DFT results

Calculations on Hg2SnSe2Te [I4/mmm] with PBE yield a volume of 26.6 A^3/atom.
Calculations on Fe4Co5Pd [Cmmm, #65] with PBEsol yield a volume of 11.5 A^3/atom.
With r2SCAN, we obtain for beta-Zr [Im-3m] a volume of 22.9 A^3/atom. When it is measured, the volume is 23.72 Å³/atom (diffraction).
Calculations on LaBiSc2O6 [P-3m1] with SevenNet-0 (machine-learned potential) yield a volume of 15.1 A^3/atom.
Calculations on Mg2SSe [F-43m] with r2SCAN yield a volume of 24.3 A^3/atom.
Calculations on Nb5N6 [P63/mcm, #193] (uniaxial [11-20] strain of +1.2%) with PET-OMAD-S (machine-learned potential) yield a volume of 11.0 A^3/atom. Experiment gives unstrained Nb5N6 (P63/mcm) a volume of 11.02 Å³/atom (diffraction).
With PET-OMat-S (machine-learned potential), we obtain for TiGe2O6 [C222] (at 7.5 GPa) a volume of 16.6 A^3/atom.
With PBE, we obtain for ordered NiGe0.5Si0.5 [Pmc21, #26] ((100) plane strained biaxially by -0.5%) a volume of 12.9 A^3/atom.
Calculations on MoNbTi2O8 [C2/m] with SevenNet-0 (machine-learned potential) yield a volume of 11.6 A^3/atom.
With PBEsol, we obtain for ordered In0.5Al0.5N [P3m1, #156] ((11-20) plane strained biaxially by -1%) a volume of 12.8 A^3/atom.
Calculations on WTeO6 [P4cc, #103] with PET-MAD-S 1.6 (machine-learned potential) yield a volume of 13.1 A^3/atom.
Calculations on ordered Ga0.5Al0.5P [P3m1, #156] (uniaxial [1-100] strain of +2%) with PET-OMAD-S (machine-learned potential) yield a volume of 20.5 A^3/atom.